Calculated properties

Crystal  Space group  System  Method  Remark  Result  lab value
normal spinel MgAl2O4  -  -1.5% strain applied along the [111] axis  DFT-HSE06  -  computed lowest direct bandgap 7.207 eV; median of the optical transition energies 15.19 eV; energy relative to the unstrained structure 2.580 meV/atom; uniaxial stress σ (positive in tension) -5.585 GPa  -
MgAl2GeO6  R3  -  LAK  doubtful: it includes the strain energy of another functional's geometry  heat of formation -2.85 eV/atom  -
Hf3SnSe7Te  P3m1  +2.4% equibiaxial strain in (0001), other strain components zero  DFT-HSE06  doubtful: the average over energy may be far from the value at the Fermi level itself, and can even change the other way  density of states within about 0.4 eV of the Fermi energy 0.061 states/eV per atom  -
MnIr2Ge  Fm-3m  with the lattice vectors of ZnIr2Ge  PBEsol+DMFT  -  maximum dynamically screened moment of a d shell in the paramagnetic state 3.765 μ_B; largest instantaneous d-shell magnetic moment 3.886 μ_B  -
TiBi  Pm-3m  -  LAK  -  computed energy gap 0.00 eV  -
SiS2  C2/m  -  SOGGA  -  Debye temperature from elastic constants 536.5 K  -
Ba2SeH2  I4/mmm  ε = +1.6% along [100], all other strain components zero  DFT-HSE06  -  conduction-band effective mass 0.46 m₀  -
CdN6  P21/c  -  PET-OMat-S+D3(BJ) (machine-learned potential)  -  volume 15.3 Å^3/atom  -
ScBi2AlGaN5  Cm  -  PET-OMat-S (machine-learned potential)  without LO-TO splitting  highest optical phonon frequency at Γ 722 cm-1  -
Co3Ni5Si4  P3m1  -  DFT-r2SCAN  doubtful  net magnetic moment μ 0.27 μ_B/atom  -
PdF2-type NiF2  Pa-3  -  optB88-vdW+SOC  -  net magnetic moment μ 0.67 μ_B/atom  -
PbMo6C3Ge4  R3m  -  vdW-DF2  -  density of states within about 0.4 eV of the Fermi energy 0.747 states/eV per atom  -
Pt2VMo2Se10  P-3m1  -  PBEsol+DMFT  -  maximum dynamically screened moment of a d shell in the paramagnetic state 1.198 μ_B; largest instantaneous d-shell magnetic moment 2.111 μ_B; QP mass enhancement 1.882  -
Ga3Al3N5P  Pmm2  -  r²SCAN-L  doubtful: the average over energy may be far from the value at the Fermi level itself, and can even change the other way  density of states within about 0.4 eV of the Fermi energy 0.034 states/eV per atom  -
Zr3Pd2PtIn3  P-62m  -  HISS  -  volume 19.3 Å^3/atom  -
Sr2HfSnO6  Fm-3m  at 10 GPa  DD-r²SCANH  -  computed lowest direct bandgap 7.532 eV  -
Ca3SiO  Pnma  at 4.5 GPa  SOGGA  -  volume 19.0 Å^3/atom  Ca3SiO (Pnma) at ambient pressure: volume 20.98 Å³/atom (diffraction)
CBr3F  Pnma  at 4.5 GPa  HSE06+D3(BJ)  -  volume 20.6 Å^3/atom  -
Ca3Y  Cmmm  at 4 GPa  WC  -  volume 31.8 Å^3/atom  -
Ta2VRu3  P63/mmc  -  DFT-PBEsol  -  volume 14.9 Å^3/atom  -
NbWMoS6  P3m1  -1.5% strain applied along the [11-20] axis  r²SCAN+D3(BJ)  -  density of states within about 0.2 eV of the Fermi energy 0.285 states/eV per atom; energy relative to the unstrained structure 2.726 meV/atom; uniaxial stress σ (positive in tension) -3.232 GPa  -
LiVRuSi  F-43m  -  RPA@r²SCAN  doubtful: it includes the strain energy of another functional's geometry  heat of formation -0.47 eV/atom  -
RbRuO2  C2/c  at 1.5 GPa  HLE17  -  net magnetic moment μ 0.25 μ_B/atom  -
PdAgCuO4  Imma  (001) plane strained biaxially by +0.5%  DFT-r2SCAN  -  longest Cu–X distance (X = first-shell neighbor) 1.914 Å; out-of-plane strain ε_⊥ for the (001) orientation -0.694 %  -
CoNi4Ru2Al4  P3m1  +2.25% shear strain between [11-20] and [1-100]  DFT-r2SCAN  -  density of states within about 0.4 eV of the Fermi energy 0.657 states/eV per atom; spin polarisation near the Fermi level -28.76 %; maximum local spin moment 1.163 μ_B  -
Ti3SnO8  P2  -  GLLB-SC  -  computed lowest direct bandgap 4.678 eV  -
Hf2Zr2Se7Te  Cm  +2% strain applied along the [001] axis  optB88-vdW  -  density of states within about 0.4 eV of the Fermi energy 0.170 states/eV per atom  -
ordered ZnSe0.125Te0.875  Pmm2  -  PET-OMat-S+D3(BJ) (machine-learned potential)  -  heat of formation -0.41 eV/atom  -
CeY3Rh4P4  C2  (001) plane strained biaxially by +2%  DFT-r2SCAN  -  energy relative to the unstrained structure 9.350 meV/atom; average in-plane stress (tensile positive) 3.978 GPa  -
Zn3STe2  C222  (001) plane strained biaxially by -1.5%  DFT-HSE06  -  volume 22.9 Å^3/atom  -
Rb2SrZn2S4  C2/m  on the lattice of Cs2SrZn2S4  DFT-PBEsol  -  average distance from each atom to its closest neighbor 2.614 Å; mean bond length between the Rb site and its 14 nearest neighbours 3.747 Å  -
C7H5N3S6  P-1  -  DFT-r2SCAN  -  hole effective mass (harmonic mean over directions) 1.583 m₀  -